PET-OMAD-S (machine-learned potential) run on CsKMgPb [Amm2] finished: elastic Debye temperature = 114.6 K
PET-OMat-S (machine-learned potential) run on Sn3GeSi8 [Cm] finished: bulk modulus = 54 GPa
OFR2 run on CSi5 [P2/c] finished: calculated band gap = 0.00 eV
r2SCAN+D4 run on C28H32ZnO9 [C2] finished: calculated band gap = 3.05 eV
r2SCAN+D3(BJ) run on Hf4ZrS10 [C2/m], +3% shear strain between [010] and [001] (remark: doubtful) finished: mean electron effective mass = 0.60 m_e
r²SCAN run on Cs2CaPb2Te4 [C2/m] finished: mean electron effective mass = 0.32 m_e
B1WC run on NaInGeS4 [I-4] finished: calculated band gap = 3.64 eV
WC run on ZrMnO4 [P21/c], at 6 GPa finished: net magnetic moment = 0.00 μB/atom
PET-OMat-S (machine-learned potential) run on CaAgAl4Ge2 [R-3m] finished: lowest optical phonon at the zone centre (negative if imaginary) = 55.54 cm⁻¹
r2SCAN+rVV10 run on HfMnTe4 [P-3m1] finished: density of states within about 0.2 eV of the Fermi level = 0.379 states/eV per atom, spin polarisation near the Fermi level = 62.04 %, largest spin moment on one atom = 3.629 μB
GW (G0W0 from PBE) run on AlB5N6 [P3m1], at 3 GPa finished: calculated band gap = 4.69 eV
GGA-PBEsol run on Cu3AuSn6 [R-3m] finished: bulk modulus = 81 GPa
HSE run on Cd5SnS5Se [Pm] finished: calculated band gap = 0.00 eV
rev-vdW-DF2 run on Bi2Si3O9 [P6_3/m] finished: mean electron effective mass = 0.86 m_e
AM05 run on cubic Pt3Al finished: density of states within about 0.2 eV of the Fermi level = 0.686 states/eV per atom, mean Fermi velocity = 3.838 10⁵ m/s
GGA-PBEsol run on iron vanadate (FeVO4) [C2/m] (remark: not the ground state) finished: density of states within about 0.4 eV of the Fermi level = 0.493 states/eV per atom, spin polarisation near the Fermi level = -63.83 %, largest spin moment on one atom = 2.963 μB; vs experiment: FeVO4 (P-1): ordered moment = 4.51 μB (for Fe, the largest of three sites, along the ellipse's major axis, at 2 K, by neutron diffraction)